Simulation summary

We ran DFT-PBEsol on trigonal barium disilicide in P$\bar{3}$m1, No. 164 (-0.75% (10$\bar{1}$0) biaxial strain) and found that its volume is 24.1 A^3/atom. Experiment gives unstrained BaSi2 (P-3m1) a volume of 25.20 Å³/atom (diffraction).